Ba2Nd2Cu2Ti2O11 (P4/mmm, No. 123) / r²SCAN (remark: 4f levels left out; 4f moments left out) / bandgap pressure coefficient αP 6.8 meV/GPa / calculated bandgap volume deformation potential αV -0.96 eV / relative change in magnetic moment per unit volumetric strain, (dM/M)/(dV/V) 0.09 / bulk modulus −V(∂P/∂V) 141 GPa
LiTlZn2Br6 (C2/c, No. 15) / r²SCAN+rVV10 / mean atomic volume 30.5 Å³ per atom
Cs2CrF6 (Fm-3m) / r²SCAN+U / net magnetic moment μ 0.22 μB per atom
MnPd4Sb (C2/m) / r²SCAN / average Bader charge of Mn 0.95 e / average Bader charge of Pd -0.37 e / average Bader charge of Sb 0.51 e
Ba2MgCu3As4 (P-4m2, No. 115) / r²SCAN / bulk modulus B 67 GPa
BaNiCuGa (R3m) / r²SCAN / average Bader volume per Ba atom 29.7 Å^3 / average Bader volume per Ni atom 18.2 Å^3 / average Bader volume per Cu atom 18.0 Å^3 / average Bader volume per Ga atom 20.5 Å^3
CaPd2PtB (P4mm) / r²SCAN / formation enthalpy -0.67 eV/atom
LaFe4Cm3O12 (Pm, No. 6) / r²SCAN+U shifted to the HSE06 gap / refractive index in the long-wavelength limit 2.28 / optical permittivity ε_opt 5.20 / index of refraction at 589 nm 2.37 / birefringence Δn at long wavelengths 0.026 / birefringence at 589 nm 0.030 / Abbe value 18
CaLaIn (P63/mmc, No. 194) / r²SCAN / formation enthalpy -0.57 eV/atom
Ba2NiIr3Sn4 (P-4m2, No. 115) / r²SCAN / formation enthalpy -0.44 eV/atom
CsLuF4 (Cmcm, No. 63) / r²SCAN / mean atomic volume 21.3 Å³ per atom
K2Ru(NO)(NO2)2Cl3 (P21/m, No. 11) / r²SCAN / effective mass of electrons along the crystallographic c axis 6.6 m₀ / me* along b 6.7 m₀
Y2Te2Se (Ibam, No. 72) / r²SCAN+rVV10 shifted to the HSE06 gap / calculated energy difference ΔE (absorption onset minus band gap) 1.10 eV / photon energy hν at the 10 per micron onset of direct absorption 2.63 eV / coefficient of direct absorption for 589 nm light 2.7 per μm / η_max of an ideal 0.5 μm thick solar cell (direct transitions only) 3.9 %
Ca2FeO3Cl (P4/nmm, No. 129) / HSE / size of the largest magnetic moment inside any iron atomic sphere 3.82 μB / size of the largest magnetic moment inside any oxygen atomic sphere 0.18 μB; vs measured: ordered moment = 3.89 μB (for Fe, 4 K, neutron powder diffraction)
Ca4FeGa3O10 (P21/c, No. 14) / r²SCAN+U / conduction-band effective mass along a 44 m₀ / me* along b 46 m₀
YTiFe4 (F-43m) / r²SCAN / average Bader charge of Y 1.45 e / average Bader charge of Ti 1.08 e / average Bader charge of Fe -0.63 e
TaWPd6 (Pmm2, No. 25) / r²SCAN / unscreened intraband plasma energy 3.66 eV / minimum unscreened ħω_p over polarizations 2.67 eV / energy of the lowest plasmon mode 9.54 eV / solar absorptance αs (opaque) 42 % / visible transmittance T_vis at a film thickness of 10 nm 14 % / bandwidth of hyperbolic dispersion 0.00 eV
CdBrF (P21/m, No. 11) / r²SCAN+rVV10 / hole eff. mass (b direction) 0.43 m₀ / hole eff. mass (5° from [101]) 4.5 m₀ / hole eff. mass (6° from [10−1]) 33 m₀
CsBr2F (P4/mmm, No. 123) / r²SCAN+rVV10 / in-plane (ab) hole effective mass 2.0 m₀ / hole effective mass along the c axis 1.9 m₀
Bi4Ru6O19 (P1) / r²SCAN / largest sphere-integrated spin magnetic moment 0.92 μB
C18H34Ge4S2 (P-1) / r²SCAN+SOC / r2SCAN-calculated gap including spin-orbit effects 2.58 eV
CsCdIBr2 (P21/m, No. 11) / r²SCAN+rVV10 / electric field gradient (EFG) Vzz at cesium nuclei 3.97 ×10²¹ V/m² / asymmetry parameter η of the Cs EFG tensor 0.17 / magnitude of e²qQ/h at the Cs site 0.329 MHz / highest ν_NQR(Cs) 0.070 MHz / electric field gradient (EFG) Vzz at cadmium nuclei 14.0 ×10²¹ V/m² / asymmetry parameter η of the Cd EFG tensor 0.42
Ti4GaGeN2 (P-6m2, No. 187) / r²SCAN / color coordinate L* 79 / CIE a* -4 / CIELAB b* (+ yellow, − blue) 4 / CIELAB chroma C* 5
Sr4Au9Al13 (P-6m2, No. 187) / r²SCAN / density of states at the Fermi energy including spin-orbit interaction 0.34 per eV per atom
Ag5F (Cmmm, No. 65) / r²SCAN / interband part of Im ε(ω) at a photon energy of 0.5 eV 22 / interband part of Im ε(ω) at a photon energy of 0.75 eV 15 / interband part of Im ε(ω) at a photon energy of 1 eV 19 / interband part of Im ε(ω) at a photon energy of 1.25 eV 11 / interband part of Im ε(ω) at a photon energy of 1.5 eV 6.6 / interband part of Im ε(ω) at a photon energy of 2 eV 3.7
Be2SnSiP4 (I-4) / r²SCAN / effective mass of electrons in the (001) plane 0.30 m₀ / effective mass of electrons along the crystallographic c axis 0.73 m₀
CuPuF6 (P-1, No. 2) / r²SCAN+U / mean atomic volume 14.8 Å³ per atom
La2ScNi9 (R-3m, No. 166) / r²SCAN / formation enthalpy -0.26 eV/atom
Rb2NaAgF6 (Fm-3m) / r²SCAN shifted to the HSE06 gap / photon energy hν at the 10 per micron onset of direct absorption 3.13 eV / coefficient of direct absorption for 589 nm light 0.00 per μm / η_max of an ideal 0.5 μm thick solar cell (direct transitions only) 3.9 %
Gd2Si4CN6 (P21/c, No. 14) / r²SCAN / elastic tensor component C11 360 GPa / elastic tensor component C12 95.7 GPa / elastic tensor component C13 112 GPa / elastic tensor component C22 256 GPa / elastic tensor component C23 113 GPa / elastic tensor component C33 351 GPa
TlCr2SnO8 (C2/m, No. 12) / r²SCAN+U / magnetisation μ0M 0.060 T / spin polarization at EF 100 %
MgScAlO4 (Imma, No. 74) / r²SCAN shifted to the HSE06 gap / refractive index in the long-wavelength limit 1.80 / optical permittivity ε_opt 3.22 / index of refraction at 589 nm 1.82 / birefringence Δn at long wavelengths 0.028 / birefringence at 589 nm 0.030 / Abbe value 53; vs measured: MgScAlO4 (YbFe2O4 type, R-3m): refractive index = 1.8237 (single crystal, at 900 nm, in the basal plane, variable angle spectroscopic ellipsometry)